Calculated properties

Formula, Space group, System, Theory, Remark, Result, measured
NbW, "Fd-3m, cubic", -2% [001] uniaxial strain, r²SCAN, -, volume 16.6 Å^3/atom, -
GaScIn2N4, "Cmmm, orthorhombic", -, r²SCAN, -, computed VBM–CBM gap 1.32 eV, -
CaZnGa2, "Cmcm, orthorhombic", -, r²SCAN, -, N(E) within ~0.2 eV of E_F 0.331 states/eV per atom, -
BaSrGe, "F-43m, cubic", -, LC-ωPBE, -, computed VBM–CBM gap 4.55 eV, -
IrAl5, "Pmmm, orthorhombic", -, MACE-MPA-0 (machine-learned potential), -, ΔE_f -0.30 eV per atom, -
CuZnGe, "F-43m, cubic", using the AuZnGe cell parameters, SevenNet-l3i5 (machine-learned potential), without LO-TO splitting, highest phonon wavenumber at q = 0 (without LO–TO splitting) 127 cm⁻¹, -
SrO, "P6_3/mmc, hexagonal", -, r²SCAN, -, lowest optical phonon frequency at Γ (imaginary shown as negative) 116.2 cm⁻¹; average lattice thermal conductivity at room temperature 8.827 W m-1 K-1; in-plane (⊥ c) lattice thermal conductivity at room temperature 8.478 W m-1 K-1; phonon thermal conductivity along the c-axis at room temperature 9.526 W m-1 K-1; direction-averaged lattice contribution to the thermal conductivity at room temperature with every element isotopically pure 8.855 W m-1 K-1, "SrO (Fm-3m): thermal conductivity = 10 W/(m K) (300 K), thermal conductivity = 12 W/(m K) (300 K), thermal conductivity = 10 W/(m K) (ceramic, 298 K)"
K2MgGeS4, "I-42m, tetragonal", -, HSE, -, computed VBM–CBM gap 4.08 eV, -
CsIrO2, "P-3m1, trigonal", -, r2SCAN+D3(BJ)-ATM, -, "lowest optical phonon frequency at Γ (imaginary shown as negative) 38.21 cm⁻¹; one-third of the trace of the high-frequency dielectric tensor 6.346; n_avg (long-wavelength limit, mean over directions) 2.519; refractive index difference n_e − n_o -0.276", -
Mg2Zr3In3, "C222, orthorhombic", -, LDA, -, N(E) within ~0.4 eV of E_F 0.922 states/eV per atom, -
Ti4C2SnP, P-6m2, -, r2SCAN-L, -, volume 13.8 Å^3/atom, -
BaRaSr4S6, "C2/m, monoclinic", -, GGA-PBEsol, -, longitudinal acoustic velocity (polycrystalline average) 4.534 km s⁻¹; transverse wave speed c_T in a polycrystalline solid 2.625 km s⁻¹; θ_D from elastic constants 283.3 K, -
Cd2MnI6, "P-31m, trigonal", using the Ca2MnI6 cell parameters, HSE, -, net magnetization 0.56 μ_B/atom, -
GaAl4N2As3, "R3m, rhombohedral", -, LDA, -, N(E) within ~0.2 eV of E_F 0.064 states/eV per atom, -
AgAlS2, "R-3m, rhombohedral", -1.2% [1-100] uniaxial strain, MACE-MPA-0 (machine-learned potential), -, volume 20.0 Å^3/atom, unstrained AgAlS2 (P3m1): volume = 18.14 Å³/atom (diffraction)
Ba4Ge3O10, "I4/mmm, tetragonal", -, SOGGA, -, electron effective mass m* 0.27 m0, -
ZnIn4P4Se, "R3m, rhombohedral", -, GGA-PBEsol, -, θ_D from elastic constants 287.3 K, -
Ti3MoWAl, "I4/mmm, tetragonal", -, LDA, doubtful: it includes the strain energy of another functional's geometry, ΔE_f -0.19 eV per atom, -
LiScI4, "P2/m, monoclinic", -, optB88-vdW, -, max. Γ phonon freq. (computed cell) 293.2 cm⁻¹, -
Cd3Zn4Se7, "R3m, rhombohedral", biaxially strained by -2% in the (0001) plane, r²SCAN, -, computed VBM–CBM gap 1.14 eV, -
NbN, I41md, -2.4% biaxial strain in the (001) plane, CHGNet 0.3.0+D3(BJ) (machine-learned potential), -, volume 10.6 Å^3/atom, unstrained NbN (Fm-3m): volume = 10.57 Å³/atom (diffraction)
Ra2SrS3, "Immm, orthorhombic", -, r²SCAN, doubtful, electron effective mass m* 0.45 m0, -
CaC2N2Se2, "C2/c, monoclinic", -, r²SCAN, -, lowest optical phonon frequency at Γ (imaginary shown as negative) 51.10 cm⁻¹, -
HfZrCu, P4/mmm, -, LDA, -, volume 17.8 Å^3/atom, -